DFT results

Formula	Symmetry	System	experiment	Method	Remark	Result
Cd5S2SeTe2	R3m	+2% biaxial strain in the (0001) plane	-	Stillinger-Weber (force field)	-	strain energy 7.032 meV atom⁻¹; mean in-plane stress (negative in compression) 1.911 GPa
IrCo7	P-6m2	-1.5% biaxial strain in the (0001) plane	-	DFT (PBEsol)	-	strain perpendicular to the (0001) plane 0.865 %
tetragonal Pb2AlNbO6	#123	+3.6% biaxial strain in the (110) plane, other dimensions held	-	DFT (PBEsol)	-	average nearest-neighbor distance 2.139 Å; shortest bond length from Al to its first coordination sphere 2.007 Å; distance from aluminum to the furthest atom in its first coordination sphere 2.018 Å
β1-trinickel silicide	-	+1.2% biaxial strain in the (111) plane	-	DFT (PBEsol)	-	mean Fermi speed 1.657 10⁵ m/s; strain energy 4.223 meV atom⁻¹; mean in-plane stress (negative in compression) 5.444 GPa
δ-zinc chloride	-	-2.4% uniaxial strain along [010]	unstrained ZnCl2 (P21/c): volume = 25.10 Å³/atom (diffraction)	DFT (PBEsol)	-	volume per atom 25 Å^3/atom
trigonal GaAlN2	#156	P3m1 order with 17% unlike pairs	-	PET-OMat-S (machine-learned potential)	-	ΔHf -1.0 eV atom⁻¹
monoclinic InGaAlP3	#8	-1% uniaxial strain along [010]	-	PBE+D3(BJ)	doubtful	me* 0.35 mₑ
Ge2SSe	P4/mmm	-	-	PET-OMat-S (machine-learned potential)	-	compression modulus 68 GPa